At the PBE0@PBE level, a freestanding sheet of BiOI (uniaxially strained by +2% along a shortest lattice vector) shows a calculated direct gap Eg,dir of 3.469 eV. At the HSE06@PBE level, MgSnO2 [P21/m, no. 11] shows a calculated direct gap Eg,dir of 3.284 eV. At the HSE06@PBE level, Mg8S4Se3Te [P3m1] (+2.25% biaxial strain in the (0001) plane) shows a calculated direct gap Eg,dir of 2.131 eV. According to GW (G₀W₀@PBE), tetragonal rutile SnO2 ([100] axis strained uniaxially by +1.5%) has a calculated direct gap Eg,dir of 2.477 eV. In experiments on SnO2 (P42/mnm), the band gap is 3.6 eV (n-type). At the DFT-PBEsol level, tetragonal YOCl [P4/nmm] (+3% biaxial strain in the (110) plane) shows a calculated direct gap Eg,dir of 4.742 eV. According to rSCAN, In7AlN8 [Pm] (+1% biaxial strain in the (001) plane, other dimensions held) has a calculated direct gap Eg,dir of 0.326 eV. At the DFT-HSE06 level, zinc-blende GaN [F-43m] shows a calculated direct gap Eg,dir of 2.847 eV. As measured, GaN (F-43m) has a band gap of 3.3 eV (cubic). At the vdW-DF level, CdHgZn2S4 [Cm, no. 8] shows a calculated direct gap Eg,dir of 0.838 eV. At the DFT-PBE level, Li2AgAl3O6 [C2/m] (-0.8% biaxial strain in the (001) plane) shows a calculated direct gap Eg,dir of 2.890 eV. At the DFT-r2SCAN level, Dion–Jacobson layered perovskite CsLaNb2O7 (+2% uniaxial deformation along [100], cell otherwise fixed) shows a calculated direct gap Eg,dir of 2.287 eV. According to PBE0@PBE, KLaTe2 [R-3m] (-1% uniaxial strain along [1-100]) has a calculated direct gap Eg,dir of 3.460 eV. At the DFT (LDA) level, a sheet of LiO4Cl shows a calculated direct gap Eg,dir of 6.244 eV. At the DFT-HSE06 level, SbInS2Te [Imm2, no. 44] shows a calculated direct gap Eg,dir of 0.618 eV. At the DFT-PBE level, Sr3HfZr2O9 [P4/mmm] (on the lattice of Sr3HfTi2O9) shows a calculated direct gap Eg,dir of 3.691 eV. At the LAK level, CdSiAsCl [P3m1, no. 156] (remark: doubtful: the gap is so narrow that the bands may be crossed or inverted) shows a calculated direct gap Eg,dir of 0.358 eV. According to vdW-DF-cx, In4TeSe2S [P3m1] has a calculated direct gap Eg,dir of 0.290 eV. At the HSE06@PBE level, Ga5AlP6 [C222] (-2.4% biaxial strain in the (001) plane) shows a calculated direct gap Eg,dir of 2.206 eV. At the DFT-PBE level, HfSi2O6 [C2] shows a calculated direct gap Eg,dir of 5.428 eV. According to HSE06@PBE, CdGeO2 [Pnma, no. 62] has a calculated direct gap Eg,dir of 2.934 eV. According to GW (G₀W₀@PBEsol), LiNbO2 [P63/mmc, no. 194] (biaxial ε∥ = +3%, (0001) plane) has a calculated direct gap Eg,dir of 2.207 eV. According to HSE06@PBE, hexagonal H2CdO2 (biaxial ε∥ = -1.6%, (0001) plane) has a calculated direct gap Eg,dir of 3.690 eV. At the HSE06@PBE level, trigonal Se [P3221] (-2% biaxial strain in the (0001) plane) shows a calculated direct gap Eg,dir of 0.823 eV. Experiment gives unstrained Se (P3221) a smallest direct gap of 1.95 eV (at an unstated temperature). At the HSE06@PBE level, ZnTeO4 [F-43m, no. 216] shows a calculated direct gap Eg,dir of 3.595 eV. At the DFT-r2SCAN level, hexagonal CdS shows a calculated direct gap Eg,dir of 1.619 eV. As measured, it has a band gap of 2.42 eV (wurtzite, at Γ).